First-principles data

crystal & symmetry & system & theory & volume per atom [Å3/atom] & observed \\
\hline
HfZr2NbO8 & Pmm2 & +3% uniaxial deformation along [100] & DFT (PBEsol) & 10.9 & - \\
SnSi3O8 & C2/m & - & rigid-ion Morse (force field) & 9.2 & - \\
ZrTi3Si4 & Pm & biaxially strained by -0.75% in the (001) plane & DFT (PBEsol) & 15.1 & - \\
Ti2Mo2Ge3Si5 & Amm2 & - & AM05 & 14.1 & - \\
LiPd & P-6m2 & - & DFT (PBE) & 14.2 & volume = 13.85 Å³/atom (diffraction) \\
TiSi5C6 & P3m1 & - & GFN1-xTB (tight binding) & 11.3 & - \\
Eu3AlBi3 & Cmce & - & PBE+U & 36.1 & - \\
ErTbTi2Fe22 & Cm & - & DFT (PBE) & 12.9 & - \\
Ga6P5As & P3m1 & +1% biaxial strain in the (0001) plane & GFN1-xTB (tight binding) & 23.1 & - \\
MgCdSn2Se4 & Cmmm & - & MACE-MPA-0 (machine-learned potential) & 25.2 & - \\
Ti2Ag & I4/mmm & - & DFT-LDA & 16.0 & - \\
K2Cr8O17 & C2/m & - & PBE+U & 13.0 & - \\